Computed values

formula; space group; system; method; mean atomic volume [Å³ per atom]; lab value
Ti4C3N; Pm-3m; -; DFT (PBEsol); 9.7; -
Y4P3S; Pm-3m; -; DFT (PBEsol); 21.6; -
wurtzite gallium nitride; -; -; PET-OMAD-S (machine-learned potential); 11.4; volume = 11.52 Å³/atom (diffraction)
rock-salt scandium nitride; Fm-3m; at 6 GPa; PET-OMat-S (machine-learned potential); 11.2; ScN (Fm-3m) at ambient pressure: volume = 11.46 Å³/atom (diffraction)
hcp hafnium; P63/mmc; -; DFT (PBE); 22.6; volume = 22.35 Å³/atom (diffraction)
2H-indium arsenide; -; -; DFT-LDA; 27.3; InAs (F-43m): volume = 27.79 Å³/atom (diffraction)
ordered HgTe0.25Se0.75; P-43m; -; DFT (PBEsol); 30.4; -
MgSc2C2; P-3m1; -; DFT (PBEsol); 13.1; -
Hf2CSn MAX phase; P63/mmc; -; PW91; 17.6; -
Mo2AsN; P-6m2; -; DFT (PBEsol); 12.6; -
body-centered cubic rubidium; -; at 8 GPa; r2SCAN meta-GGA; 43.0; Rb (Im-3m) at ambient pressure: volume = 88.23 Å³/atom (77 K, diffraction)
Cr3Si-type Nb3Sb; -; -3.6% uniaxial strain along [001]; PET-MAD-S 1.6 (machine-learned potential); 18.2; unstrained Nb3Sb (Pm-3n): volume = 18.24 Å³/atom (diffraction)
RuSe2; Pa-3; -; DFT (PBEsol); 17.3; volume = 17.42 Å³/atom (diffraction)
indium; I4/mmm; +1.2% uniaxial strain along [100]; r2SCAN meta-GGA; 26.3; unstrained In (I4/mmm): volume = 25.49 Å³/atom (diffraction)
CaGaSiH; P3m1; -; DFT-LDA; 15.8; volume = 17.26 Å³/atom (diffraction)
cubic cadmium selenide; F-43m; -; DFT-LDA; 27.5; CdSe (P63mc): volume = 28.05 Å³/atom (diffraction)
half-Heusler lithium zinc arsenide; -; -; DFT (PBEsol); 17.0; -
tetragonal hafnium dihydride; -; +1.6% biaxial strain in the (001) plane; DFT (PBEsol); 8.6; unstrained HfH2 (I4/mmm): volume = 8.77 Å³/atom (diffraction)
rock-salt calcium selenide; Fm-3m; -; PET-OMAD-S (machine-learned potential); 25.3; -
rock-salt NbC; Fm-3m; +0.8% biaxial strain in the (001) plane; r2SCAN meta-GGA; 11.4; unstrained NbC (Fm-3m): volume = 11.16 Å³/atom (diffraction)
rock-salt calcium sulfide; Fm-3m; +1% uniaxial strain along [001]; DFT (PBEsol); 22.5; unstrained CaS (Fm-3m): volume = 23.03 Å³/atom (diffraction)
fluorite-type strontium chloride; Fm-3m; -; LAK; 28.7; volume = 28.23 Å³/atom (diffraction)
LaIn3; Pm-3m; -; DFT (PBEsol); 26.0; -
2H-silver aluminate; -; at 4 GPa; PET-OMat-S (machine-learned potential); 11.1; AgAlO2 (P63/mmc) at ambient pressure: volume = 11.09 Å³/atom (diffraction)